Calculated properties

r2SCAN run on Hf2Rh (I4/mmm) finished: ΔE_f = -0.66 eV atom⁻¹ [expt.: Hf2Rh (Fd-3m): formation enthalpy = -201 kJ/mol (give or take 0.016)]
r2SCAN run on GaRuO4 (P2/c) finished: maximum on-site magnetic moment = 1.41 Bohr magnetons, saturation magnetization = 0.00 T, energy of the lowest non-ferromagnetic order relative to the ferromagnetic state = -58 meV per magnetic atom
r2SCAN run on pyrochlore Nd2Ru2O7 (remark: 4f moments left out; the magnetic order is undecided) finished: maximum on-site magnetic moment = 1.18 Bohr magnetons, saturation magnetization = 0.00 T [expt.: ordered moment = 1.54 μB (for Nd, at 0.4 K, by neutron diffraction, on a powder)]
r2SCAN+rVV10 run on Be (P63/mmc, hexagonal) finished: net spin moment = 0.00 μB/atom
PBEsol run on Y12Cu5Sb (Immm, orthorhombic) finished: atomic volume = 24.8 Å³ per atom
r2SCAN+rVV10 run on Ti4SiC2 (Cmcm), (131) surface finished: surface energy σ = 2.53 J/m2
r2SCAN+rVV10 run on (311) LaOS surface (Cmce, orthorhombic) finished: surface energy σ = 0.86 J/m2
HSE06 run on NaSmCoWO6 (P21, monoclinic) (remark: 4f levels left out) finished: calculated E_g^dir = 3.41 eV, calculated electronic band gap E_g with SOC included = 3.34 eV
r2SCAN run on Re5Co (Cmmm, orthorhombic) finished: atomic volume = 14.0 Å³ per atom
r2SCAN run on (100) Cu4Al4MoO4(SO4)7 surface (Cm, monoclinic) finished: surface energy σ = 0.38 J/m2
r2SCAN+rVV10 run on Sc2SbTe (R-3m, rhombohedral) finished: volumetric mass density = 5.59 g/cm³, signed distance to the hull of all other phases (positive above) = 34 meV atom⁻¹, atomisation energy per atom = 4.68 eV atom⁻¹, DOS at the Fermi level = 0.52 per eV per atom
r2SCAN run on (110) Heusler Co2FeGe surface (Fm-3m, cubic) finished: r2SCAN-calculated energy of nondissociative adsorption of NH3 = -0.77 eV
PBEsol run on Fe7Al12 (P-1, triclinic) finished: maximum on-site magnetic moment = 1.57 Bohr magnetons, saturation magnetization = 0.00 T, modulus of the electron spin polarization P(E_F) = 0.00 %, energy of the lowest non-ferromagnetic order relative to the ferromagnetic state = -4 meV per magnetic atom
HSE06 run on Ca18Ga17AlSe18S27 (P3m1, trigonal) finished: calculated energy band gap = 1.93 eV
r2SCAN run on ordered ScSb0.5P0.5 (R-3m, rhombohedral) finished: net spin moment = 0.00 μB/atom
r2SCAN run on (100) spinel ZnIn2O4 surface finished: VBM depth below vacuum = 6.00 eV